compound & symmetry & method & remark & formation energy from the elements [eV/atom] & observed \\
\hline
WMoS6 & P4/mmm & revPBE & - & 0.05 & - \\
CoNi3Si4 & R3 & PBE & - & -0.47 & - \\
TiAl4 & R-3m & SevenNet-0 (machine-learned potential) & - & -0.14 & - \\
lanthanum scandate (LaScO3) & P2/m & PBEsol & - & -3.61 & - \\
Ga2Al4As3Sb3 & Cm & PBE+D3(BJ) & doubtful: it includes the strain energy of another functional's geometry & -0.23 & - \\
yttrium tantalate (YTaO4) & I41md & r2SCAN & doubtful: it includes the strain energy of another functional's geometry & -3.49 & YTaO4 (M' monoclinic, P2/c): formation enthalpy -2067 kJ/mol (powder, 298 K, oxide melt solution calorimetry with literature oxide enthalpies) \\
Ag2Al2Se3Te & C2 & PBE & - & -0.54 & - \\
W2MoSi6 & Immm & PET-OMat-S (machine-learned potential) & - & -0.38 & - \\
PbSnCdS3 & I4mm & PBE & doubtful: it includes the strain energy of another functional's geometry & -0.48 & - \\
ordered Mg0.375Cd0.625O & Pm & WC & doubtful: it includes the strain energy of another functional's geometry & -1.58 & - \\
InGaSSe & P-6m2 & optB88-vdW & doubtful: it includes the strain energy of another functional's geometry & -0.58 & - \\
TiZrGe2O8 & I-4m2 & r2SCAN+rVV10 & - & -2.64 & - \\
ordered Si2.5Ge0.5C2 & R3m & revTPSS & doubtful: it includes the strain energy of another functional's geometry & -0.11 & - \\
cubic Laves phase HfNi2 & - & PET-OMat-S (machine-learned potential) & - & -0.48 & - \\
InBN2 & P-62m & SevenNet-0 (machine-learned potential) & doubtful: it includes the strain energy of another functional's geometry & -0.10 & - \\
NaNbSe3 & R3c & PBE & - & -0.73 & - \\
Ni3Ag & Cmmm & MACE-MPA-0 (machine-learned potential) & - & 0.25 & - \\
TiZr2NbSi4 & Pmmm & r2SCAN & doubtful: it includes the strain energy of another functional's geometry & -0.47 & - \\
AuSb3 & I4/mmm & PBEsol & - & 0.25 & - \\
CoRhAl & Pmmm & SevenNet-0 (machine-learned potential) & - & -0.10 & - \\
CSi7 & P-43m & PBE & - & 0.18 & - \\
Ni4HfZrSi4 & Cmmm & PBEsol & - & -0.87 & - \\
PdCuNiSn & F-43m & r2SCAN+rVV10 & doubtful: it includes the strain energy of another functional's geometry & -0.13 & - \\
WMo3Ag2Pt2 & Pmm2 & rSCAN & doubtful: it includes the strain energy of another functional's geometry & 0.16 & - \\
cadmium selenide (CdSe) & P63/mmc & r2SCAN+D4 & - & -0.62 & CdSe (P63mc): formation enthalpy -144.4 kJ/mol (298 K, third-law analysis of optical vapour pressures and published emf data) \\
GeSiN2O & Cc & PBEsol & - & -1.17 & - \\
Co3Cu & P-3m1 & PET-OMat-S (machine-learned potential) & - & 0.03 & - \\
EuTa2Nb4O16 & Amm2 & PBE+U & - & -3.20 & - \\
PtMg2 & Fm-3m & PET-OMat-S (machine-learned potential) & - & -0.63 & PtMg2 (I4/mcm): formation enthalpy -195.6 kJ/mol (powder, 298 K, solution calorimetry in tin) \\
Na2TaNbO6 & R-3 & MACE-MPA-0 (machine-learned potential) & - & -2.69 & - \\
ordered W0.5Mo0.5N & Cm & PBE & doubtful: it includes the strain energy of another functional's geometry & -0.31 & - \\
TiMnO4 & Pmn21 & PBEsol & not the ground state & -2.38 & - \\